First-principles data

wurtzite GaP (P63mc), +0.75% biaxial strain in the (10-10) plane by r²SCAN -> mean atomic volume 20 Å³ per atom [experiment: unstrained GaP (F-43m): volume 20.24 Å³/atom (diffraction)]
ZrTaNb2 (Fm-3m) by SCAN -> enthalpy of formation 0.1 eV/atom
NbCrC₂ (No. 25) by GGA-PBEsol -> minimum optical phonon frequency ω_min at the Γ point (imaginary modes negative) 224.8 1/cm
Ni₂Ge (No. 194), (0001) plane strained biaxially by -2% by PET-OMat-S (machine-learned potential) -> minimum optical phonon frequency ω_min at the Γ point (imaginary modes negative) 90.19 1/cm
CaHOBr (No. 186) by HLE16 -> computed minimum direct band gap 6.193 eV
CdZn₃S₄ (No. 215) by Stillinger-Weber (force field) -> mixing energy relative to ZnS and CdS in the F4̄3m structure 9.970 meV per atom
TaAgCl₆ (No. 148), at 1 GPa by rev-vdW-DF2 -> minimum optical phonon frequency ω_min at the Γ point (imaginary modes negative) 48.01 1/cm
TlRbK₂I₄ (No. 10) by r²SCAN (remark: doubtful) -> electron effective mass 0.55 mₑ